Simulation summary

In2Ga2SSe3 (R3m) (-0.8% biaxial strain in the (0001) plane) was studied in PET-OMAD-S+D3(BJ) (machine-learned potential), where its cell volume per atom equals 24.1 Å³/atom.
Within r²SCAN, bcc Rb is found to have a cell volume per atom of 94.9 Å³/atom. In the lab, Rb (Im-3m) shows a volume of 87.10 Å³/atom (5 K, diffraction).
MgAg5Cd4 (P4/mmm) (-1% biaxial strain in the (110) plane) was studied in r²SCAN, where its cell volume per atom equals 18.4 Å³/atom.
Within PBE, argutite (GeO2) (started as rutile) is found to have a cell volume per atom of 9.8 Å³/atom. In experiments on it, the volume is 9.21 Å³/atom (diffraction).
Within PBE, ordered Hf0.25Zr0.75O2 (No. 166) (at 2.5 GPa) is found to have a cell volume per atom of 11.0 Å³/atom.
intermetallic GdFe6Tl6 (No. 71) was studied in PBE+U, where its cell volume per atom equals 18.8 Å³/atom.
the cadmium tin oxide CdSnO2 (No. 99) was studied in LDA, where its cell volume per atom equals 16.1 Å³/atom.
Within PBEsol, COV2 (No. 166) is found to have a cell volume per atom of 9.0 Å³/atom.